GAM run on Zn6CdO7 in R3m, #160 finished: calculated Eg (direct) = 0.578 eV
HSE06 run on rock-salt SrSe in Fm-3m, -3.6% biaxial strain in the (001) plane, other dimensions held finished: calculated Eg (direct) = 3.541 eV; vs lab value: unstrained SrSe (NaCl type, Fm-3m): smallest direct gap 4.47 eV (single crystal, 2 K, direct gap at X point)
B3PW91 run on cubic gallium antimonide, at 1.5 GPa finished: calculated Eg (direct) = 1.175 eV; vs lab value: GaSb (F-43m) at ambient pressure: band gap 0.67 eV (direct)
LDA (VWN) run on BiKRbCs in F-43m, #216, on the lattice of CsRbKSb finished: calculated Eg (direct) = 0.402 eV
mTASK run on ordered Mg0.4Cd0.6Se0.6Te0.4 in R3m, #160 finished: calculated Eg (direct) = 1.866 eV
HSE06 run on Cd2SSe in R3m, -3% biaxial strain in the (0001) plane finished: calculated Eg (direct) = 1.554 eV
DD-r2SCANH run on magnesium metasilicate in Ibam, #72, +3.38% shear strain between [001] and [010] finished: calculated Eg (direct) = 9.176 eV; vs lab value: unstrained MgSiO3 (enstatite, Pbca): band gap 8.8 eV (300 K, normal-incidence specular reflectance)
HSE06+D3(BJ) run on WMo2S5Te in P3m1, -0.5% biaxial strain in the (0001) plane finished: calculated Eg (direct) = 1.462 eV, strain energy per atom = 0.953 meV per atom, direction-averaged in-plane stress σip (positive for tension) = -1.593 GPa
HSE06 run on ScSbO4 in I41/a finished: calculated Eg (direct) = 4.540 eV
HSE12 run on SnAs2Se4 in R-3m, #166 finished: calculated Eg (direct) = 0.811 eV
HLE17 run on AuBGeO4 in I-4, #82, on the lattice of AgBGeO4 finished: calculated Eg (direct) = 2.161 eV
TASK run on BaSi6N8O in Imm2, #44 finished: calculated Eg (direct) = 6.005 eV
DD-r2SCANH run on Ge2Y2S5 in P-3m1, #164, on the lattice of Ge2Bi2S5 finished: calculated Eg (direct) = 1.581 eV
DD-RSH-CAM run on ordered Cs1.5K0.5LiP in Pm, #6, +1.12% shear strain between [001] and [010] finished: calculated Eg (direct) = 2.000 eV
evGW0@r2SCAN run on cadmium metasilicate in R-3, #148 finished: calculated Eg (direct) = 4.825 eV; vs lab value: CdSiO3 (P21/c): band gap 5.1 eV (powder, 10 K, synchrotron UV-VUV luminescence excitation edge)
HSE06 run on GaAlN2 in P-4m2 finished: calculated Eg (direct) = 4.082 eV
LDA run on Na2InLaIBr5 in P1 finished: calculated Eg (direct) = 2.721 eV
SOGGA11-X run on La3YO8 in Cm, on the lattice of YLu3O8 finished: calculated Eg (direct) = 7.746 eV
r2SCAN run on LiLu2TaO6 in P21/c, on the lattice of LiLa2TaO6 finished: calculated Eg (direct) = 4.498 eV
LDA run on AlB4N5 in R3m, #160, +1% biaxial strain in the (0001) plane finished: calculated Eg (direct) = 4.148 eV
DD-r2SCANH run on rock-salt barium oxide in Fm-3m, #225, +0.5% biaxial strain in the (110) plane finished: calculated Eg (direct) = 4.177 eV; vs lab value: unstrained BaO (NaCl type, Fm-3m): smallest direct gap 3.98 eV (single crystal, 2 K, direct gap at X point)
r2SCAN-L run on Mg3SSe2 in P3m1, #156 finished: calculated Eg (direct) = 3.213 eV
optB88-vdW run on yttrium tantalate in P2/c, #13, on the lattice of LaTaO4 finished: calculated Eg (direct) = 4.255 eV; vs lab value: unstrained YTaO4 (C2/c): optical gap 5.0 eV (single crystal, absorption edge from Tauc plots of polarized transmittance)
PBEsol run on InGaBAlP4 in Pm finished: calculated Eg (direct) = 0.489 eV
HISS run on BiLi4K2Sb in Pmm2, #25 finished: calculated Eg (direct) = 1.337 eV, direction-averaged hole mass mh (harmonic mean) = 0.325 m₀, G_VRH = 11.24 GPa, isotropic Young's modulus in the Voigt–Reuss–Hill (VRH) scheme = 27.58 GPa, Poisson's ratio (Hill) = 0.227, longitudinal wave speed cL in a polycrystal = 3.156 km/s
TASK run on Zn2Be2MgTe5 in R3m, #160 finished: calculated Eg (direct) = 3.202 eV
HSE06+D3(BJ) run on tungstenite (tungsten disulfide) in P6_3/mmc, #194, +1.5% biaxial strain in the (0001) plane, other dimensions held finished: calculated Eg (direct) = 2.031 eV; vs lab value: unstrained WS2 (P63/mmc): smallest direct gap 1.97 eV (spectroscopic ellipsometry)
DD-PBE0 run on CaGeTe2 in Pm finished: calculated Eg (direct) = 1.263 eV
PBEsol run on AlCd2AgS4 in I-42m, #121, on the lattice of AgHg2AlS4 finished: calculated Eg (direct) = 1.247 eV
HSE06 run on CaRbCsF4 in I4mm, #107 finished: calculated Eg (direct) = 8.172 eV
r2SCAN run on In4Se3S in R3m, +2% biaxial strain in the (0001) plane finished: calculated Eg (direct) = 0.559 eV
HSE06+D3(BJ) run on InSbSSe2 in P3m1, #156, +4.5% shear strain between [11-20] and [1-100] finished: calculated Eg (direct) = 0.782 eV, strain energy per atom = 3.733 meV per atom, shear stress τ = 1.004 GPa